- Ta2Mn [#139]: DFT-r2SCAN V/N 15 Å³/atom
- NiTe [P42/m]: r2SCAN+rVV10 V/N 21 Å³/atom [experiment: NiTe (P63/mmc): volume 18.45 Å³/atom (diffraction)]
- Ho2NiSi3 [#191]: DFT-r2SCAN V/N 18 Å³/atom
- Ca12RuV7O32 [#1]: DFT-r2SCAN V/N 13 Å³/atom
- Ba2Sn3O8 [#12]: DFT-HSE06 V/N 16 Å³/atom
- Zn7Ni8CoO16 [#166]: r2SCAN+U V/N 9 Å³/atom
- Ta11V4 [P42/mnm]: MS2 V/N 17 Å³/atom
- Zn16TcSi15O48 [#1]: PBE0 V/N 14 Å³/atom
- Ra3Sn2S7 [P21/c]: r2SCAN+rVV10 V/N 30 Å³/atom
- NiIn15Se16S8 [Cm]: r2SCAN+rVV10 V/N 32 Å³/atom
- Cr2UO6 [#162]: r2SCAN+U V/N 11 Å³/atom [experiment: volume 11.07 Å³/atom (diffraction)]
- Fe3Pt4Ga [#123]: DFT-r2SCAN V/N 14 Å³/atom
- Rb2(SH)I [#11]: r2SCAN+rVV10 V/N 35 Å³/atom
- half-Heusler zirconium nickel stannide: DFT-r2SCAN V/N 19 Å³/atom [experiment: volume 19.04 Å³/atom (diffraction)]
- ZrVO4 [#13]: r2SCAN+U V/N 10 Å³/atom
- BiSb7Te12 [#12]: DFT-r2SCAN V/N 34 Å³/atom